DFT results

Compound	Space group	Method	Remark	ΔEf [eV atom⁻¹]	experiment
ordered Ba0.5Sr0.5Au2Sn2	P4mm, No. 99	r2SCAN	-	-0.62	-
GaBiS	C2/m	rev-vdW-DF2	-	-0.40	-
CCr2La2Si2	I4/mmm, No. 139	PBEsol	-	-0.48	-
AuMn4Ta	F-43m, No. 216	vdW-DF-C09	doubtful: it includes the strain energy of another functional's geometry	-0.05	-
LuO6Ti2Y	P-3m1, No. 164	MACE-MPA-0 (machine-learned potential)	-	-3.37	-
Ga3Hf5	P4/mmm, No. 123	r2SCAN	-	-0.36	Ga3Hf5 (P63/mcm): formation enthalpy -363.2 kJ/mol, or -0.4705 eV/atom (298 K, direct synthesis calorimetry)
ordered Ge0.25Sn0.75Te0.25Se0.75	Amm2, No. 38	PET-MAD-S 1.6 (machine-learned potential)	-	-0.30	-
sodalite-type Al6O12SSr4	-	PBEsol+D3(BJ)	-	-3.05	-
LaPd6Sb	P4/mmm, No. 123	PBEsol	-	-0.58	-
Ti6Ga2P	P-62m	r2SCAN	-	-0.72	-
gittinsite (CaO7Si2Zr)	-	r2SCAN	-	-3.39	-
Mg2SiSe4	P-3m1	AM05	-	-0.87	-